First-principles data

compound & space group & system & functional & remark & result & measured \\
\hline
fcc Ti(001) & - & 14.2 Å thick film & revPBE & - & specific surface energy 1.5 J/m² & Ti (P63/mmc): mean surface energy 1.7 J/m² \\
ilmenite-type NaNbO3 & R-3 & - & DFT (LDA) & doubtful: it includes the strain energy of another functional's geometry & ΔEf -2.8 eV atom⁻¹ & NaNbO3 (Pbcm): formation enthalpy -1315.9 kJ/mol (298 K) \\
tetragonal HfO2(100) & - & 14.4 Å thick film & PET-MAD-S 1.6+D3(BJ) (machine-learned potential) & - & specific surface energy 1.6 J/m² & - \\
tetragonal CsO2 & I4/mmm & Ba substituting for Cs, 1 in 8 & DFT-PBE & doubtful & energy of substitution -3.1 eV & - \\
Sn3SeTe2 & P-3m1 & V_Sn^0 (next to 6 Te), 24 atoms/cell & DFT-PBEsol & - & mean radial shift ⟨Δr⟩ of the defect's first neighbours (negative if inward) -0.062 Å; max. displacement of host atoms 0.193 Å & - \\
LiCd & - & (111) slab, thickness ≈ 8 Å & PBE+D3(BJ) & - & WF 4.0 eV & - \\
GeSi5 & Cm & O_i^0, 36-atom simulation cell, Ge-rich chemical potentials & r2SCAN+rVV10 & doubtful: it includes the strain energy of another functional's geometry & defect formation energy -3.4 eV & - \\
PtBi2 & I4/mmm & V_Pt^0, 27-atom simulation cell, Bi-rich chemical potentials & PET-OMat-S (machine-learned potential) & - & defect formation energy -0.1 eV & - \\
TaPtAs2Br2 & Pm & - & PBE+D3(BJ) & - & avg. interlayer spacing 6.939 Å & - \\
MgCdSSe & P3m1 & - & SevenNet-0 (machine-learned potential) & - & elastic stiffness c44 12.48 GPa; Poisson's ratio (Hill) 0.362; polycrystalline longitudinal sound velocity 4.019 km s⁻¹; isotropic aggregate VS 1.866 km s⁻¹; Debye temperature from elastic wave velocities 210.0 K & - \\
In2AlP2As & P3m1 & (11-20) surface, 8.3 Å film & DFT (LDA) & - & calculated Eg^dir 1.274 eV & - \\
TaSi2C2Sn(11-20) & P3m1 & 4.7 Å thick film & DFT-PBE & - & specific surface energy 1.6 J/m² & - \\
ordered Ge0.25Si0.75(110) & Cmcm & 12.7 Å film with H-terminated surfaces & HSE06@PBE & - & electron affinity (EA) 3.5 eV & - \\
NbWS4 & Cm & sheet, 1 layer & r2SCAN+D3(BJ) & - & density of states N(E) averaged over approximately EF ± 0.2 eV 0.404 states/eV per atom & - \\
SrAgAs(11-20) & P6_3/mmc & 8.9 Å thick film & DFT (LDA) & - & specific surface energy 1.0 J/m² & - \\
CuP2(110) & P2_1/c & 3.5 Å thick film & r2SCAN+D3(BJ) & - & electron affinity (EA) 4.6 eV & - \\
NbC(110) & F-43m & 13.7 Å thick film & SevenNet-0 (machine-learned potential) & - & specific surface energy 1.8 J/m² & NbC (Fm-3m): mean surface energy 2.35 J/m² \\
Zn2Cd3SSe2Te2 & Cm & - & DFT (LDA) & doubtful: it includes the strain energy of another functional's geometry & ΔEf -0.5 eV atom⁻¹ & - \\
Co2PtPdNi8 & Pm & - & DFT-PBE & - & volume 12 Å^3/atom & - \\
HfTe2(001) & Fd-3m & 11.3 Å thick film & DFT-PBEsol & - & ionisation energy 5.1 eV & - \\
GeZrO4 & P4/nbm & - & SevenNet-0 (machine-learned potential) & - & volume 11 Å^3/atom & GeZrO4 (I41/a): volume 10.41 Å³/atom (diffraction) \\
YScN2(110) & P4/mmm & 9.4 Å thick film & DFT-PBE & doubtful: the gap is so narrow that the bands may be crossed or inverted & calculated Eg^dir 0.063 eV & - \\
Fe2PtPd(110) & Pmmm & 6.6 Å thick film & DFT-PBE & - & WF 4.9 eV & - \\
BiInBr6 & - & V_Bi^0 in a sheet, with +2.4% equibiaxial in-plane strain applied to a 32-atom cell & DFT-PBEsol & - & total magnetization of the cell 3 μB; maximum atom-resolved spin moment 0.366 μB & - \\
AsPNb2O8 & Pc & - & DFT-PBEsol & - & average bond length from As to its 3 closest atoms 1.887 Å; average bond length from P to its 3 closest atoms 1.682 Å & - \\
Cu2InGaO4(10-10) & P-3m1 & 13.6 Å thick film & DFT-PBEsol & - & ionisation energy 5.0 eV & - \\
Au3AsS3 & R3c & - & HSE06@PBE & - & calculated Eg 2.0 eV & - \\
PbSnSSe(11-20) & R3m & 8.4 Å thick film & DFT-PBEsol & - & electron affinity (EA) 3.6 eV & - \\
PbS(10-10) & P6_3mc & 7.1 Å thick film & DFT-PBE & - & electron affinity (EA) 4.1 eV & PbS (Fm-3m): electron affinity 4.6 eV (300 K) \\
GaAl2(100) & C2/m & 21.0 Å thick film & DFT-PBEsol & - & WF 4.1 eV & - \\
ordered Mg0.2Zn0.8O & I4/mmm & - & rigid-ion Morse (force field) & - & volume 9 Å^3/atom & - \\
Mg2NiZnSn2(11-20) & R3m & 8.7 Å thick film & DFT (LDA) & - & density of states N(E) averaged over approximately EF ± 0.2 eV 0.504 states/eV per atom & - \\